Calculated properties

According to LAK, B1 lead monotelluride has an a of 6.712 Å. As measured, it has a = 6.461 Å (single crystal, undoped).

At the vdW-DF2 level, hcp Re (P63/mmc) shows an a of 2.837 Å and a lattice constant c of 4.574 Å. As measured, it has a = 2.76, c = 4.458 Å (293 K).

According to r2SCANh, ZrSeS (P3m1, #156) has an a of 3.746 Å and a lattice constant c of 6.270 Å.

At the BEEF-vdW level, manganese(II) metasilicate clinopyroxene shows an a of 9.667 Å, a lattice constant b of 9.524 Å, a lattice constant c of 5.404 Å and a lattice angle β of 101.06 degrees.

At the optB86b-vdW level, anatase TiO2 (I41/amd) shows an a of 3.794 Å and a lattice constant c of 9.543 Å. Experimentally, it has a = 3.8, c = 9.5 Å (anatase).

According to BLYP, AlB2-type CrB2 (P6/mmm) has an a of 2.971 Å and a lattice constant c of 3.135 Å. In experiments on it, a = 2.969 Å (hexagonal).

At the r2SCAN+rVV10 level, disodium molybdate (Na₂MoO₄) (Fd-3m, #227) shows an a of 9.016 Å. In the lab, Na2MoO4 (Fd-3m) shows a = 9.12 Å (spinel).

At the r2SCAN+D4 level, ε-iron monosilicide (P2₁3, #198) shows an a of 4.391 Å. Experiment gives it a = 4.488 Å (cubic).

At the MS2 level, monoclinic copper difluoride (P2₁/c, #14) shows an a of 3.369 Å, a lattice constant b of 4.531 Å, a lattice constant c of 5.315 Å and a lattice angle β of 120.23 degrees. Experiment gives it a = 3.302, b = 4.56, c = 5.352 Å (295 K, powder X-ray diffraction, on the paper's own axes).

At the r2SCAN0 level, Lu₅Sn₃ (P6₃/mcm, #193) shows an a of 8.728 Å and a lattice constant c of 6.386 Å.

According to DFT-r2SCAN, Ba₂B₆O₉(OH)₄ (P2₁, #4) has an a of 6.847 Å, a lattice constant b of 8.736 Å, a lattice constant c of 8.499 Å and a lattice angle β of 100.64 degrees.

At the B3LYP level, anhydrous lithium hydroxide (LiOH) (P4/nmm, #129) shows an a of 3.534 Å and a lattice constant c of 4.772 Å. Experiment gives LiOH (P4/nmm) a = 3.549, c = 4.334 Å (tetragonal, single crystal, single-crystal neutron diffraction).